Computed values

Task: estimate the GGA-PBEsol result for a free-standing 2D crystal of ordered Hf0.5Zr0.5Se2 (uniaxial strain εyy = +1.2%, y in-plane and ⊥ shortest lattice vector).
Answer: ionization potential (IP) 5.51 eV

Q: What does GGA-PBEsol give for a free-standing 2D crystal of BiSb3Se6 (biaxial strain ε∥ = +0.75%)?
A: The electron affinity χ is 5.09 eV.

When unstrained ZrO2 (tetragonal, P42/nmc) is measured, the highest zone-centre phonon is 648 cm⁻¹ (powder, Raman spectroscopy).
Task: estimate the GGA-PBEsol result for tetragonal ZrO2 (+1% [110] uniaxial strain) (remark: without LO-TO splitting).
Answer: ω_max(Γ) 639 cm⁻¹

Q: What does SevenNet-l3i5 (machine-learned potential) give for IrCo3 (space group Cmmm) (-1.5% biaxial strain in the (001) plane)?
A: The E_strained − E_unstrained is 8.177 meV atom⁻¹ and the mean biaxial stress (tension positive) is -7.562 GPa.

Q: What does r2SCAN meta-GGA give for In2Al4N5P (space group P3m1) (+1% biaxial strain in the (0001) plane)?
A: The electronic density of states near the Fermi level (within about 0.4 eV) is 0.034 states/eV per atom.

Q: What does r2SCAN meta-GGA give for hafnium niobium oxide (Hf3Nb2O10) (space group I4/mmm) ((001)-plane biaxial strain: -1.2%)?
A: The E_strained − E_unstrained is 6.835 meV atom⁻¹ and the mean biaxial stress (tension positive) is -8.110 GPa.

Task: estimate the GGA-PBEsol result for Sr2RuNbO6 (space group C2/m).
Answer: V/N 12.4 Å^3/atom

Task: estimate the PBE+U result for cadmium manganese telluride (CdMnTe2) (space group Cm) (-1.5% [100] uniaxial strain).
Answer: max. atomic spin moment ms 4.512 Bohr magnetons